hexagonal FeMnP (No. 189) | MACE-MPA-0 (machine-learned potential) (remark: doubtful: it relaxed to a cell whose proportions differ from the given one's by over 8%) | volume 11 Å³ per atom
B2 AlNi(110) surface (No. 221), 8.1 Å slab | DFT-PBEsol | work function 4.8 eV [experimental value: work function = 4.8 eV (single crystal, (110) face)]
ordered Rb0.5K0.5ZnF3 (No. 225) | DFT-PBE (remark: doubtful) | hole mass (harmonic mean over directions) 1.155 m_e
InN3Sc2 (No. 71) | DFT-HSE06 | theoretical widest gap near the Fermi level 2.256 eV | theoretical gap between filled and empty levels 2.256 eV